Computed values

1. scheelite-type BaWO4 (space group I41/a): r2SCAN+rVV10 bulk modulus 68 GPa [expt.: bulk modulus 52 GPa (scheelite, 300 K, powder x-ray diffraction under pressure)]
2. Pt$_2$MnSi (space group Cmcm): r2SCAN bulk modulus 185 GPa
3. TiTa$_3$Nb$_6$ (space group P2$_1$/m): r2SCAN bulk modulus 172 GPa
4. YCd$_3$ (space group Cmcm): PBEsol bulk modulus 67 GPa
5. Sc$_4$TeS$_2$ (space group R-3m): r2SCAN bulk modulus 80 GPa
6. Gd(SH)S (space group R-3m): r2SCAN+rVV10 bulk modulus 34 GPa
7. ZrAuGa$_2$ (space group P4/mmm): r2SCAN+rVV10 bulk modulus 131 GPa
8. K$_2$Mo$_9$Se$_9$ (space group P6$_3$/m): r2SCAN bulk modulus 27 GPa